Simulation summary

ordered ZnS₀.₅Te₀.₅ in I4̄2d; LDA; θD from elastic constants 267.6 K
Ag₄Ni in Immm, lattice parameters set to AuAg₄ values; PBEsol; θD from elastic constants 206.6 K
PPbRb in P6₃mc; PBEsol; θD from elastic constants 168.3 K
TaRh2B4 in Immm; HSE06; θD from elastic constants 643.7 K
Lu₆O₁₂Te in R3̄; r2SCAN; θD from elastic constants 414.5 K
CMn₂Si₂Ti₂ in I4/mmm; r2SCAN (remark: doubtful); θD from elastic constants 424.9 K
CoTa in Pm3̄m; PBEsol (remark: not the ground state); θD from elastic constants 179.1 K
GeIrTi in P6̄m2; MACE-MPA-0 (machine-learned potential); θD from elastic constants 327.6 K; vs measured: GeIrTi (Pnma): Debye temperature = 399 K (polycrystal, calorimetric, T^3 term of low-temperature specific heat)
Ni₃Sc₂ in Cmce; PBEsol; θD from elastic constants 346.8 K
Rh5PtAl6 in Cmmm; r2SCAN; θD from elastic constants 461.2 K
I₄In₃K in Cmmm; r2SCAN; θD from elastic constants 111.2 K
CuBiO2 in P21/m; r²SCAN+D3(BJ); θD from elastic constants 228.0 K
AuO₂Sr in Cmmm; PBEsol; θD from elastic constants 281.5 K
AuNNi₃ in Pm3̄m; SevenNet-0 (machine-learned potential); θD from elastic constants 292.2 K
CGe₂Si in R3m; PBEsol; θD from elastic constants 416.2 K
In3B2SbAs4 in Imm2; MACE-MPA-0 (machine-learned potential); θD from elastic constants 206.7 K
CdGeLi₂S₃Se in Cm; HSE06; θD from elastic constants 277.4 K
Fe₂NiPtSn₄V₄ in I4̄; PBEsol; θD from elastic constants 311.4 K
AuLiO₄Sr₂ in P4/mmm; vdW-DF2; θD from elastic constants 336.4 K
InAl2Ga2Sb3As2 in Cm; SevenNet-l3i5 (machine-learned potential); θD from elastic constants 225.6 K
AuCo₂CuN in P4/mmm; PET-OMat-S (machine-learned potential) (remark: not the ground state); θD from elastic constants 369.2 K
CdMgSTe in R3m; PBEsol; θD from elastic constants 203.3 K
PRbZn in P6̄m2; LDA; θD from elastic constants 304.1 K
O₃Sr in P4̄2₁m; PBEsol; θD from elastic constants 450.2 K
SrAgAs in Immm; PET-MAD-S 1.6 (machine-learned potential); θD from elastic constants 249.3 K; vs measured: SrAgAs (P63/mmc): Debye temperature = 220 K (single crystal, calorimetric, low-temperature Cp/T fit with T^3 and T^5 terms)
SrMnWO6 in P312; PBEsol; θD from elastic constants 397.4 K
AlAs₆BGa₄ in P3m1; r2SCAN; θD from elastic constants 375.5 K
Mo3Ru4Co in Cmm2; PBEsol; θD from elastic constants 468.7 K
IrRbS₂ in P3̄m1; HISS; θD from elastic constants 315.6 K
Ag₂NaS₃SeV in Cm; PBEsol; θD from elastic constants 142.0 K
Ag₃Pt in I4/mmm; r2SCAN; θD from elastic constants 227.0 K
AlZnZr₂ in P4/mmm; LDA; θD from elastic constants 355.3 K